First-principles data

Calculations on a (1 1 0)-oriented L10 PdAu surface [P4/mmm, #123] (film thickness 12.0 Å) with r2SCAN (remark: doubtful: it includes the strain energy of another functional's geometry) yield a surface energy γ of 1.40 J/m^2.

With PBE, we obtain for the (110) surface of MoC [F-43m] (8.2 Å film) a workfunction of 4.88 eV. Experimentally, MoC (phase not stated) has a work function of 3.8 eV.

With PBE, we obtain for HfZrTiSiO8 [I-4m2, #119] a Γ-point frequency of the computational cell's topmost phonon branch of 927.8 cm⁻¹, a mixing energy relative to HfZrSi2O8 and HfZrTi2O8 in the I-4m2 structure of 7.278 meV per atom and a hole conductivity effective mass (directional harmonic mean) of 4.630 m0.

Calculations on the (111) surface of Te [Pm-3m] (10.9 Å film) with PBEsol yield a computed band-gap energy of 0.00 eV. Experimentally, bulk Te (P3121) has a band gap of 0.33 eV (298 K).

With LDA, we obtain for a (0 0 1)-oriented MnP-type platinum monogermanide surface (film thickness 9.2 Å) (remark: doubtful: it includes the strain energy of another functional's geometry) a surface energy γ of 1.47 J/m^2.

Calculations on Ca2HfZrS6 [Pmc2_1, #26] with LDA (remark: doubtful: it includes the strain energy of another functional's geometry) yield a formation enthalpy of -1.93 eV per atom.

Calculations on CsB3H3 [Fm-3m, #225] with PBEsol yield a theoretical density of 2.667 g cm⁻³, a mean nearest-neighbour distance of 1.519 Å, a length of lattice vector a of 9.430 Å and a mean nearest-neighbour (NN) distance of cesium for a coordination number of 24 of 3.429 Å. Experiment gives CsB3H3 (Fm-3m) a = 9.564 Å (crystal structure determination).

Calculations on Ag_Si (site 2 of 4) in silica (SiO2) [C2, #5] (with 25% silver) with r2SCAN yield a computed largest gap near EF of 3.603 eV and a computed energy gap between occupied and unoccupied states of 0.258 eV. When undoped SiO2 (quartz, P3121) is measured, the band gap is 9.0 eV (approximate).

With HSE06@PBE, we obtain for a (0001)-oriented alpha-aluminum oxide surface [R-3c, #167] (film thickness 4.3 Å) an ionisation energy of 6.90 eV.

With PBEsol, we obtain for V_Sb⁰ (next to 6 Mn, 1 Ni and 3 Pt) in Mn3PtNi2Sb3 [P3m1, #156] (36-atom supercell) an average outward movement of the atoms coordinating the defect site of -0.032 Å and a maximum atomic displacement in the host lattice of 0.068 Å.

With SCAN, we obtain for the (0 1 0) surface of dicopper tin trisulfide (Cu2SnS3) [Cc, #9] (film thickness 11.4 Å) (remark: doubtful: it includes the strain energy of another functional's geometry) a surface energy γ of 0.52 J/m^2.

With revPBE, we obtain for a (1 1 1)-oriented cubic magnesium stannide surface (film thickness 11.8 Å) a conduction band minimum below the vacuum level of 3.26 eV.